Simulation summary

Na2PbO2 [P212121]
functional: PBE+D3(BJ)
effective mass of electrons: 0.97 m_e

B1 CrN
functional: PET-OMat-S (machine-learned potential)
remark: not the ground state
bulk elastic modulus: 201 GPa
experiment: bulk modulus 257 GPa (powder, 300 K, synchrotron X-ray diffraction in a large-volume press)

PtNiGeSi [P21/m], +2% uniaxial strain along [100]
functional: MACE-MPA-0 (machine-learned potential)
cell volume per atom: 14.6 Å³ per atom

tetragonal ZrO2, -0.8% [100] uniaxial strain
functional: DFT (PBEsol)
cell volume per atom: 11.1 Å³ per atom
experiment: unstrained ZrO2 (P42/nmc): volume 11.16 Å³/atom (diffraction)

rhombohedral Li2ZrSO6 [#146]
functional: DFT (r2SCAN)
remark: doubtful
mh* (harmonic average over directions): 2.469 m_e

SiO2 [P6322], -1.2% biaxial strain in the (0001) plane
functional: DFT (PBE)
mh* (harmonic average over directions): 1.716 m_e

Sn5C4Ge [R3m], at 5 GPa
functional: revTPSS
near-Fermi-level density of states (DOS, window half-width ≈ 0.2 eV): 0.165 states/eV per atom

orthorhombic B5P4Sb [#44]
functional: GFN1-xTB (tight binding)
remark: without LO-TO splitting
highest Γ-point phonon frequency: 770 1/cm

hexagonal MgCuO2 [#187], -1% biaxial strain parallel to (0001)
functional: DFT (PBEsol)
cell volume per atom: 10.7 Å³ per atom

hexagonal TiSiC2 [#186], -4.5% [1-100] uniaxial strain
functional: SevenNet-l3i5 (machine-learned potential)
min. optical phonon freq. at Γ (imag. as negative): 76.73 1/cm

orthorhombic ZrNbIr2 [#38]
functional: DFT (LDA)
remark: doubtful: it includes the strain energy of another functional's geometry
E_f: -0.64 eV/atom

orthorhombic RbLaPdO3 [#44]
functional: MACE-MPA-0 (machine-learned potential)
cell volume per atom: 16.4 Å³ per atom